First-principles data

compound; symmetry; system; lab value; theory; remark; result
TaRuCoGa; F-43m; (110) surface, 8.5 Å film; -; DFT-PBEsol; -; "D(E) averaged from about 0.2 eV below to about 0.2 eV above EF 0.556 states/eV per atom; largest atomic spin magnetic moment 0.000 μ_B"
Ti2MnPd9; P4/mmm; -; -; DFT-r2SCAN; -; "D(E) averaged from about 0.4 eV below to about 0.4 eV above EF 0.521 states/eV per atom; spin polarization around the Fermi energy 5.53 %; largest atomic spin magnetic moment 4.141 μ_B"
Bi4Sb2SeTe8; -; neutral Se on the Sb site (SeSb) in a sheet, cell size N_atoms = 30; -; DFT (LDA); -; "theoretical widest band gap in the vicinity of the Fermi level 0.272 eV; theoretical HOMO-LUMO gap 0.000 eV"
ZnTe (zinc telluride); P42/mnm; (100) facet, 7.4 Å thick; bulk ZnTe (zincblende, F-43m): band gap = 2.3 eV; DFT-HSE06; -; theoretical band-gap energy 1.7 eV
Na2CdPbO4; P2/m; neutral Na vacancy (site 2 of 2), 32-atom cell, from the pure elements; -; r²SCAN+rVV10; doubtful: it includes the strain energy of another functional's geometry; E_form 4.2 eV
La2Rh4Ge3Si; P-4m2; neutral Ge-on-Rh antisite (site 1 of 3), 40-atom cell; -; DFT-r2SCAN; -; "mean radial shift ⟨Δr⟩ of the defect's first neighbours (negative if inward) 0.080 Å; maximum host-atom displacement 0.080 Å"
InGa5P6; Pmm2; neutral P on the Ga site (PGa) (site 3 of 3), cell size N_atoms = 24; -; DFT-PBEsol; -; "total magnetic moment per cell 0.088 μ_B; largest atomic spin magnetic moment 0.012 μ_B"
CsLiSeO4; F-43m; (110) surface, 8.6 Å film; -; DFT-HSE06; -; electron affinity (EA) 2.1 eV
BaY2Ag3; P4/mmm; (110) facet, 5.2 Å thick; -; DFT-r2SCAN; -; workfunction 2.7 eV
InGa5N6; C2; (100) facet, 4.9 Å thick; -; DFT-PBEsol; -; E_vac − E_VBM 5.7 eV
Rh2ZnB; P21/m; neutral Rh on the Zn site (RhZn), 32-site supercell, all Δμ = 0 relative to the elemental phases; -; DFT-HSE06; doubtful: it includes the strain energy of another functional's geometry; E_form 1.5 eV
HfZr2C3; P-3m1; (10-10) facet, 14.2 Å thick; -; DFT-HSE06; -; workfunction 3.6 eV
Sn2PtS2Se4; Cm; -; -; rev-vdW-DF2; -; V/N 24 Å3/atom
CoPdNi2; R3m; (11-20) facet, 6.4 Å thick; -; PET-OMat-S (machine-learned potential); -; surface formation energy 2.0 J/m²
SrCa2Ir; Cmcm; (001) facet, 18.4 Å thick; -; DFT-PBEsol; -; surface formation energy 0.5 J/m²
MnNi6Zn; P4/mmm; In replacing Zn (InZn), substitution level 1/4; -; DFT-r2SCAN; doubtful; substitution energy 0.5 eV
Sn3O4; P21/c; -; Sn3O4 (P21/c): band gap = 2.46 eV (powder, nanostructure, UV-vis diffuse reflectance); DFT-HSE06; -; "theoretical widest band gap in the vicinity of the Fermi level 2.773 eV; theoretical HOMO-LUMO gap 2.773 eV"
HfW2C2; R-3m; neutral W on the Hf site (WHf), 35-site supercell, all Δμ = 0 relative to the elemental phases; -; MS2; doubtful: it includes the strain energy of another functional's geometry; E_form 2.9 eV
ScPd2Ga; P63/mmc; (10-10) surface, 7.4 Å film; -; r²SCAN+SOC; -; workfunction 3.9 eV
Cs2Rb2OBr2; I4/mmm; neutral vacancy on the Br sublattice (VBr), 35-site supercell, all Δμ = 0 relative to the elemental phases; -; DFT-HSE06; doubtful: it includes the strain energy of another functional's geometry; E_form 4.2 eV
In2Al3PAs4; I-4m2; neutral vacancy on the Al sublattice (VAl) (next to 2 As and 2 P), cell size N_atoms = 30; -; DFT-HSE06; -; "theoretical widest band gap in the vicinity of the Fermi level 1.473 eV; theoretical HOMO-LUMO gap 0.000 eV"
CaPdBN; P4/nmm; (100) facet, 13.1 Å thick; -; r²SCAN+SOC; doubtful: the gap is so narrow that the bands may be crossed or inverted; theoretical minimum direct band gap 0.173 eV
CrMn2Ni; P4/mmm; (110) facet, 4.1 Å thick; -; DFT-r2SCAN; doubtful; magnetic moment 1.1 Bohr magnetons per atom
CaRu4Sn6; I-42m; Ga replacing Sn (GaSn) (site 1 of 2), substitution level 1/18; -; r²SCAN+SOC; -; D(E) averaged from about 0.4 eV below to about 0.4 eV above EF 0.706 states/eV per atom
CaSb3; C2/m; neutral interstitial Sb (Sb_i), antimony-rich, 32 atoms/cell; -; PBEsol+D3(BJ); doubtful: it includes the strain energy of another functional's geometry; E_form 0.5 eV
SrAgIn; P-62m; -; -; PET-OMAD-S (machine-learned potential); without LO-TO splitting; highest optical phonon frequency at Γ 136 cm-1
InAlTe2; R3m; -; -; PET-OMAD-S (machine-learned potential); without LO-TO splitting; highest optical phonon frequency at Γ 268 cm-1
YScPt4Al2; P-6m2; Ge substituting for Al, 1 in 8; -; PET-OMat-S (machine-learned potential); -; substitution energy 0.8 eV
Co5Cu2; Immm; (100) facet, 6.2 Å thick; -; DFT-r2SCAN; -; "average distance from each atom to its closest neighbor 2.376 Å; geometric slab thickness excluding atomic radii 4.902 Å; minimum nearest-neighbour distance 2.272 Å"
Bi2STeCl2; P3m1; -; -; PET-OMat-S+D3(BJ) (machine-learned potential); -; "stiffness matrix element C44 9.09 GPa; VRH Poisson's ratio 0.277"
IrRh3Al12; Imm2; -; -; DFT-r2SCAN; -; V/N 15 Å3/atom
MgZn3Se2TeS; Cm; -; -; PET-OMat-S (machine-learned potential); -; "Hill shear modulus 22.84 GPa; Young's modulus E in the Hill approximation 59.56 GPa; maximum phonon frequency at Γ (simulation cell) 315.3 cm-1; MgZn3Se2Te2–MgZn3Se2S2 mixing energy (Cmm2 endmembers as reference) 15.27 meV atom⁻¹; VRH Poisson's ratio 0.304; isotropic aggregate VP 4.261 km/s"